Simulation summary

When AuInBi (P63mc) is calculated with PET-OMat-S (machine-learned potential), the atomic volume is 27.7 Å3/atom.
When TlGeP (P3m1) is calculated with HSE06 hybrid DFT, the atomic volume is 25.9 Å3/atom.
We ran SG4 on BaMg2Cu2 (I4/mmm) and found that its atomic volume is 22.9 Å3/atom.
When MnEuSbF (Pmmn) (at a pressure of 4.5 GPa) is calculated with DFT (PBEsol), the atomic volume is 18.2 Å3/atom. In experiments on MnEuSbF (P4/nmm) at ambient pressure, the volume is 21.93 Å³/atom (293 K, diffraction).
We ran r²SCAN+SOC on CuPdBaSi (R3m) and found that its atomic volume is 22.1 Å3/atom.
We ran r2SCAN meta-GGA on Rh (I4/mmm) and found that its atomic volume is 14.1 Å3/atom. Experimentally, Rh (Fm-3m) has a volume of 13.75 Å³/atom (diffraction).
When Sr2TeI2 (P-3m1) (+2% (0001) biaxial strain) is calculated with DFT-LDA, the atomic volume is 39.6 Å3/atom.
When Al3Ga2P3As2 (R3m) (-0.5% (0001) biaxial strain) is calculated with r²SCAN+rVV10, the atomic volume is 21.1 Å3/atom.
When Ir2HfMg (Immm) is calculated with r2SCAN meta-GGA, the atomic volume is 16.0 Å3/atom.
We ran rMS-RPBEl on ordered Ta0.5Nb0.5Mo (F-43m) and found that its atomic volume is 16.5 Å3/atom.
We ran PET-OMat-S (machine-learned potential) on CoTi2 (I4/mcm) and found that its atomic volume is 14.8 Å3/atom. Experiment gives CoTi2 (Fd-3m) a volume of 12.70 Å³/atom (diffraction).
When half-Heusler BiPtEr (+2% (001) biaxial strain) is calculated with r2SCAN meta-GGA, the atomic volume is 25.4 Å3/atom.
When RuCu (P4mm) is calculated with DFT (PBEsol), the atomic volume is 12.5 Å3/atom.
We ran MS1 on LuRb3Cl6 (R-3) and found that its atomic volume is 35.6 Å3/atom.
We ran PET-MAD-S 1.6+D3(BJ) (machine-learned potential) on SrCaF4 (P4/mmm) and found that its atomic volume is 14.7 Å3/atom.
We ran EAM (force field) on AgAl (Pmmn) (remark: doubtful: it relaxed to a cell whose proportions differ from the given one's by over 8%) and found that its atomic volume is 16.7 Å3/atom. Experimentally, AgAl (R-3m) has a volume of 17.18 Å³/atom (diffraction).
When Sn3InAg4Sb4 (Pm) is calculated with PET-OMat-S (machine-learned potential), the atomic volume is 24.7 Å3/atom.
We ran PET-OMAD-S (machine-learned potential) on ordered Hf0.25Zr0.75C (Pm-3m) and found that its atomic volume is 12.6 Å3/atom.
We ran PBE0 on KRbZrClI3Br2 (P1) and found that its atomic volume is 40.4 Å3/atom.
When KCs2At3 (P-3m1) is calculated with PET-MAD-S 1.6 (machine-learned potential) (remark: doubtful: it relaxed to a cell whose proportions differ from the given one's by over 8%), the atomic volume is 58.7 Å3/atom.
When AlGa3InN5 (R3m) (-0.8% (0001) biaxial strain) is calculated with PET-OMat-S (machine-learned potential), the atomic volume is 12.2 Å3/atom.
When A15 AuV3 is calculated with mBEEF, the atomic volume is 14.0 Å3/atom. Measurements on AuV3 (Pm-3m) find a volume of 15.57 Å³/atom (diffraction).
When AgPdZr (I4mm) is calculated with SG4, the atomic volume is 17.5 Å3/atom.
When Co2LuB2 (Fddd) is calculated with DFT (PBEsol), the atomic volume is 11.3 Å3/atom.